GGA-PBE run on In3ScO6 (R3), -2.25% biaxial strain in the (0001) plane finished: energy relative to the unstrained cell = 12.74 meV/atom, mean in-plane stress, positive in tension = -6.970 GPa
r²SCAN run on CdS (P3m1), +1.5% biaxial strain in the (0001) plane finished: hole mass (harmonic mean over directions) = 0.385 m_e, energy relative to the unstrained cell = 3.117 meV/atom, mean in-plane stress, positive in tension = 1.456 GPa; vs experimental value: unstrained CdS (phase not stated): hole mass = 0.81 m_e (1.7 K, cyclotron resonance)
PET-OMat-S (machine-learned potential) run on In4Ni3 (#139) finished: formation energy = -0.03 eV per atom
LDA run on Ge2SbScTe5 (#156), +1.6% uniaxial strain parallel to [1-100] finished: calculated smallest direct gap = 0.375 eV
PBE+U run on Ba3CrMn2O9 (R3m) finished: volume = 13.5 Å³ per atom
GGA-PBE run on spinel CoO4Rh2, (001) biaxial strain, ε∥ = -2.25%, ε⊥ = 0 finished: largest spin moment on one atom = 2.215 μB, mean in-plane stress, positive in tension = -10.12 GPa; vs experimental value: unstrained CoO4Rh2 (cubic spinel, Fd-3m): ordered moment = 3.11 μB (for Co, 4 K, neutron powder diffraction)
GGA-PBEsol run on Cr3Si-type AsV3, ε_biax = +1% in the (110) plane (remark: without LO-TO splitting) finished: highest zone-center phonon = 295 cm⁻¹
GGA-PBEsol run on Pb3Si5 (#25), -1% uniaxial strain parallel to [100] finished: density of states within about 0.2 eV of the Fermi level = 0.308 states/eV per atom, energy relative to the unstrained cell = 0.431 meV/atom, uniaxial stress, positive in tension = -0.515 GPa